{"compound": "VBO4", "space_group": "#141", "system": "no spin", "method": "r²SCAN", "V/N [Å^3/atom]": 7.9}
{"compound": "CrVO4-type FeVO4", "measured": "FeVO4 (P-1): formation enthalpy -277.72 kcal/mol (298 K)", "method": "r²SCAN", "formation enthalpy [eV per atom]": -2.15}
{"compound": "CsV2HSe2", "space_group": "#123", "method": "r²SCAN+rVV10", "V/N [Å^3/atom]": 20.8}
{"compound": "RbSb", "space_group": "#19", "measured": "volume 42.17 Å³/atom (diffraction)", "method": "GGA-PBE", "V/N [Å^3/atom]": 44.9}
{"compound": "α-RuP4", "space_group": "P21/c", "measured": "band gap 0.38 eV (r, CdP4 type, powder, 300 to 500 K, thermal gap, twice the resistivity activation energy, resistivity vs temperature)", "method": "HSE", "calculated E_gap [eV]": 1.49}
{"compound": "CaIrO3", "space_group": "#63", "method": "r²SCAN+rVV10", "calculated density [g/cm^3]": 8.33, "decomposition energy (negative if stable) [meV per atom]": -10, "E_coh [eV per atom]": 5.62, "density of states at the Fermi level [per eV per atom]": 0.24}
{"compound": "KTaF6", "space_group": "#225", "method": "r²SCAN", "calculated density [g/cm^3]": 2.94, "decomposition energy (negative if stable) [meV per atom]": 13, "E_coh [eV per atom]": 5.26}
{"compound": "LiCrTiO4", "space_group": "Imma", "method": "r²SCAN+U", "maximum local magnetic moment [Bohr magnetons]": 2.41, "magnetization [T]": 0.00, "energy gain of the FM state over the most stable alternative spin configuration [meV per magnetic atom]": -22}
{"compound": "LiMnO3", "space_group": "#12", "method": "r²SCAN+U", "maximum local magnetic moment [Bohr magnetons]": 2.48, "magnetization [T]": 0.00, "energy gain of the FM state over the most stable alternative spin configuration [meV per magnetic atom]": -72}
{"compound": "ZnNiTcO4", "space_group": "#44", "method": "r²SCAN+U", "calculated density [g/cm^3]": 6.31, "decomposition energy (negative if stable) [meV per atom]": -15}
{"compound": "Na2AgAs", "space_group": "Cmcm", "method": "r²SCAN", "calculated density [g/cm^3]": 4.19, "decomposition energy (negative if stable) [meV per atom]": -57, "E_coh [eV per atom]": 2.45}
{"compound": "Ba2CuReO6", "space_group": "#160", "method": "r²SCAN", "formation enthalpy [eV per atom]": -2.25}
{"compound": "Na2MgH4", "space_group": "I4/mmm", "method": "r²SCAN+rVV10", "net magnetization [μB/atom]": 0.00}
{"compound": "Ca2HfMoO6", "space_group": "#14", "method": "r²SCAN+U", "calculated density [g/cm^3]": 6.06, "decomposition energy (negative if stable) [meV per atom]": 4}
{"compound": "EuCo2Si2", "space_group": "#139", "method": "GGA-PBE", "formation enthalpy [eV per atom]": -0.67}
{"compound": "RbLaCdTe3", "space_group": "#63", "method": "r²SCAN+rVV10", "formation enthalpy [eV per atom]": -1.34}